First-principles data

r2SCAN meta-GGA run on intermetallic Mo2RuNi [I4/mmm] finished: crystal density = 10.63 g/cc, mean NN distance = 2.687 Å, unit-cell parameter a = 3.803 Å, c = 7.596 Å, smallest separation between any ruthenium atom and another atom = 2.687 Å
r2SCAN meta-GGA run on InSb [I41/amd] finished: crystal density = 7.209 g/cc, mean NN distance = 3.293 Å, unit-cell parameter a = 5.159 Å, c = 8.191 Å, average nearest-neighbor distance at the 12-coordinate Sb site = 3.411 Å; vs measured: InSb (cubic, F-43m): density 5.775 g/cm³ (300 K)
r2SCAN meta-GGA run on intermetallic Hf4Al [I4/m] finished: crystal density = 11.78 g/cc, mean NN distance = 3.013 Å, unit-cell parameter a = 6.979 Å, c = 4.289 Å, average nearest-neighbor distance at the 12-coordinate Hf site = 3.094 Å
r2SCAN meta-GGA run on intermetallic TiNb2Al9 [Fmmm] finished: crystal density = 4.190 g/cc, mean NN distance = 2.700 Å, unit-cell parameter a = 5.417 Å, lattice parameter b = 8.584 Å, c = 16.24 Å, average nearest-neighbor distance at the 12-coordinate Ti site = 2.815 Å
r2SCAN meta-GGA run on calcium copper oxide Ca2CuO4 [I4/mmm] finished: crystal density = 4.253 g/cc, mean NN distance = 1.991 Å, unit-cell parameter a = 3.743 Å, c = 11.57 Å, average nearest-neighbor distance at the 9-coordinate Ca site = 2.537 Å
r2SCAN meta-GGA run on PtCu3 [Pm-3m], -1.2% biaxial strain in the (001) plane finished: crystal density = 12.91 g/cc, mean NN distance = 2.573 Å, shortest Pt–X distance (X in the first shell) = 2.573 Å, longest Pt bond length in the first coordination shell = 2.611 Å, strain component in the direction normal to (001) = 1.690 %
r2SCAN meta-GGA run on tantalum titanium silicide TaTiSi [I4/mmm] finished: crystal density = 9.147 g/cc, mean NN distance = 2.608 Å, unit-cell parameter a = 3.612 Å, c = 14.30 Å, average nearest-neighbor distance at the 5-coordinate Ta site = 2.644 Å
r2SCAN meta-GGA run on calcium niobium tin oxide Ca3NbSn2O9 [P-3m1] finished: crystal density = 5.059 g/cc, mean NN distance = 2.149 Å, unit-cell parameter a = 5.702 Å, c = 6.930 Å, average nearest-neighbor distance at the 12-coordinate Ca site = 2.845 Å
r2SCAN meta-GGA run on LiBaSF [P4/nmm] finished: crystal density = 4.072 g/cc, mean NN distance = 2.554 Å, unit-cell parameter a = 4.178 Å, c = 9.128 Å, average nearest-neighbor distance at the 8-coordinate Li site = 2.720 Å
r2SCAN meta-GGA run on Ta4TiN5 [P-6m2] finished: crystal density = 13.22 g/cc, mean NN distance = 2.203 Å, unit-cell parameter a = 2.931 Å, c = 14.22 Å, average nearest-neighbor distance at the 6-coordinate Ti site = 2.185 Å
r2SCAN meta-GGA run on LaPO3 [R3m] finished: crystal density = 4.596 g/cc, mean NN distance = 1.748 Å, unit-cell parameter a = 6.481 Å, c = 6.493 Å, average nearest-neighbor distance at the 3-coordinate P site = 1.601 Å
DFT (PBEsol) run on BaCd2C3N6 [C2/m] finished: crystal density = 4.500 g/cc, mean NN distance = 1.549 Å, unit-cell parameter a = 6.448 Å, lattice parameter b = 11.19 Å, c = 5.413 Å, β (conventional cell) = 114.3 °
r2SCAN meta-GGA run on strontium yttrium silicide SrYSi [I4/mmm] finished: crystal density = 3.761 g/cc, mean NN distance = 3.163 Å, unit-cell parameter a = 4.656 Å, c = 16.67 Å, average nearest-neighbor distance at the 10-coordinate Si site = 3.336 Å
HSE06 hybrid DFT run on GaAlTe2Se [Cc] finished: crystal density = 4.682 g/cc, mean NN distance = 2.465 Å, unit-cell parameter a = 12.53 Å, lattice parameter b = 7.122 Å, c = 7.974 Å, β (conventional cell) = 120.8 °
HSE06 hybrid DFT run on cesium indium selenide CsInSe2 [I-4m2] finished: crystal density = 5.042 g/cc, mean NN distance = 2.891 Å, unit-cell parameter a = 4.167 Å, c = 15.39 Å, average nearest-neighbor distance at the 2-coordinate Se site = 2.616 Å
r2SCAN meta-GGA run on intermetallic Ag9Au [P4/mmm] finished: crystal density = 11.21 g/cc, mean NN distance = 2.878 Å, unit-cell parameter a = 2.878 Å, c = 20.89 Å, average nearest-neighbor distance at the 12-coordinate Au site = 2.910 Å
r2SCAN meta-GGA run on intermetallic TaAu3 [P63/mmc] finished: crystal density = 18.34 g/cc, mean NN distance = 2.837 Å, unit-cell parameter a = 5.935 Å, c = 4.581 Å, average nearest-neighbor distance at the 12-coordinate Au site = 2.918 Å
r2SCAN meta-GGA run on SrNbNO2 [P4mm] finished: crystal density = 5.372 g/cc, mean NN distance = 2.054 Å, unit-cell parameter a = 3.942 Å, c = 4.506 Å, average nearest-neighbor distance at the 12-coordinate Sr site = 2.954 Å
r2SCAN meta-GGA run on intermetallic MgPtZnIn [F-43m] finished: crystal density = 9.716 g/cc, mean NN distance = 2.810 Å, unit-cell parameter a = 6.488 Å, average nearest-neighbor distance at the 8-coordinate Zn site = 2.810 Å
HSE06 hybrid DFT run on SbGaO2S [P4mm] finished: crystal density = 5.506 g/cc, mean NN distance = 2.095 Å, unit-cell parameter a = 3.719 Å, c = 5.572 Å, average nearest-neighbor distance at the 4-coordinate Sb site = 2.261 Å
r2SCAN meta-GGA run on NiPtF6 [R-3] finished: crystal density = 6.422 g/cc, mean NN distance = 1.954 Å, unit-cell parameter a = 4.915 Å, c = 13.64 Å, average nearest-neighbor distance at the 6-coordinate Pt site = 1.951 Å; vs measured: density 6.35 g/cm³ (LiSbF6 type, powder), a = 5.005 Å (X-ray diffraction)
r2SCAN meta-GGA run on manganese zinc gallium germanide Mn2ZnGaGe2 [Cmcm] finished: crystal density = 7.224 g/cc, mean NN distance = 2.511 Å, unit-cell parameter a = 5.478 Å, lattice parameter b = 11.94 Å, c = 5.487 Å, average distance d_avg from Ga to the 9 nearest atoms = 2.660 Å
DFT (PBEsol) run on CaTl2I4 [C2/m], at 3 GPa finished: crystal density = 6.776 g/cc, mean NN distance = 3.097 Å, shortest Tl–X distance (X in the first shell) = 3.306 Å, longest Tl bond length in the first coordination shell = 3.488 Å, relative volume variation = -17.10 %
r2SCAN meta-GGA run on CdAl2O4 [P-42m] finished: crystal density = 4.179 g/cc, mean NN distance = 1.833 Å, unit-cell parameter a = 4.223 Å, c = 5.132 Å, average nearest-neighbor distance at the 4-coordinate Al site = 1.773 Å